Calculated properties

CuNb<sub>2</sub>HSe<sub>2</sub>S<sub>2</sub> (space group Pmma) by HSE06+D3 => cell volume per atom 15.8 Å^3/atom
PaH (space group Fm-3m) by DFT (PBEsol) => cell volume per atom 14.2 Å^3/atom
CaYH<sub>4</sub> (space group P4/mmm) by r2SCAN meta-GGA => cell volume per atom 12.3 Å^3/atom
LiSc<sub>2</sub>HfO<sub>2</sub>N<sub>2</sub> (space group Pmmm) by r2SCAN meta-GGA => cell volume per atom 10.7 Å^3/atom
CuGaSe2 (space group P-4m2) by r2SCAN meta-GGA => cell volume per atom 21.8 Å^3/atom; vs observed: CuGaSe2 (I-42d): volume = 21.76 Å³/atom (293 K, diffraction)
Be<sub>12</sub>SiB<sub>6</sub> (space group Pmm2) by r2SCAN meta-GGA => cell volume per atom 7.9 Å^3/atom
Ba4AgHgSiSb (space group P4/mmm) by r2SCAN+rVV10 => cell volume per atom 34.3 Å^3/atom
TiNb<sub>6</sub>Al (space group R-3m) by DFT (PBEsol) => cell volume per atom 17.1 Å^3/atom
CuZn<sub>2</sub>Au<sub>3</sub>Si<sub>2</sub>Te<sub>8</sub> (space group P-4) by HSE06 hybrid DFT => cell volume per atom 28.7 Å^3/atom
BaC<sub>2</sub> (space group Cmce) by r2SCAN meta-GGA => cell volume per atom 23.1 Å^3/atom
InBi2 (space group P4/nmm) by r2SCAN meta-GGA => cell volume per atom 32.1 Å^3/atom
CsAlO2 (space group I41/amd) by r2SCAN meta-GGA => cell volume per atom 20.2 Å^3/atom; vs observed: CsAlO2 (Fd-3m): volume = 16.60 Å³/atom (diffraction)
ZnBeO<sub>2</sub> (space group I-42d) by r2SCAN meta-GGA => cell volume per atom 9.0 Å^3/atom
(SF3)(BF4) (space group Pnma) by r2SCAN+rVV10 => cell volume per atom 12.3 Å^3/atom; vs observed: volume = 13.77 Å³/atom (diffraction)
Tl3Sc3Te2Se4 (space group C2/m) by r2SCAN meta-GGA => cell volume per atom 28.1 Å^3/atom
Cs<sub>3</sub>KPd<sub>2</sub>C<sub>4</sub> (space group Cm) by r2SCAN meta-GGA => cell volume per atom 28.2 Å^3/atom